Computed values

crystal; symmetry; system; functional; remark; result; experiment
CdBe4S3Se2; R3m, #160; (11-20) surface plane, t_film = 3.6 Å; PBEsol; -; electron affinity χ 3.15 eV; -
NiPt; R-3m, #166; -; SevenNet-0 (machine-learned potential); -; volume 13.5 A^3/atom; -
ordered In0.8Al0.2Sb; Cm, #8; -; r2SCAN; -; volume 34.0 A^3/atom; -
cobalt blue (CoAl2O4); -; neutral vacant Co site (VCo), 56-atom supercell; PBE; -; "theoretical widest band gap in the vicinity of the Fermi level 0.895 eV; theoretical HOMO-LUMO gap 0.000 eV"; CoAl2O4 (Fd-3m): band gap 3.9 eV (powder, nanostructure, diffuse reflectance)
Ga3Al5Sb3As5; Cm, #8; -; TPSS; doubtful: it includes the strain energy of another functional's geometry; heat of formation -0.28 eV/atom; -
Bi4TeS3Se2; P2/m, #10; -; optB88-vdW; doubtful; harmonic mean of the directional hole effective masses 0.193 m_0; -
Ti2CN; R-3m, #166; (10-10) surface plane, t_film = 4.3 Å; rev-vdW-DF2; -; theoretical VBM–CBM gap 0.00 eV; -
t-HfO2; -; -; HSE06@PBE; -; theoretical VBM–CBM gap 6.46 eV; HfO2 (monoclinic, P21/c): band gap 5.7 eV